YbCu4Ag (F-43m): calculated and measured properties

Debye temperature: lab: 279 K (calorimetric, relaxation calorimetry); 245 K (polycrystal, calorimetric, relaxation calorimetry) | calculated: DFT-r2SCAN 272 K
Band gap: lab: 0 eV (a metal, no gap) | calculated: DFT-r2SCAN 0.00 eV